HfSiO4 in I41/amd / DFT (PBEsol) / calculated band gap: 5.45 eV; vs lab value: HfSiO4 (amorphous): band gap = 6.0 eV
IrCu in P4/mmm, No. 123 / DFT (PBEsol) / polycrystalline longitudinal sound velocity: 4.747 km/s / transverse wave speed cT in a polycrystalline solid: 2.245 km/s / Debye temperature ΘD from the average sound velocity: 320.7 K
Bi₂LaO₄Cl in P4/mmm, No. 123 / HSE06@PBE / calculated min. direct gap: 2.703 eV; vs lab value: Bi2LaO4Cl (P21/c): band gap = 2.79 eV (powder, optical absorption edge)
PbSb2O6-type SrSb2O6 in P-31m / PET-OMAD-S (machine-learned potential) / compression modulus: 93 GPa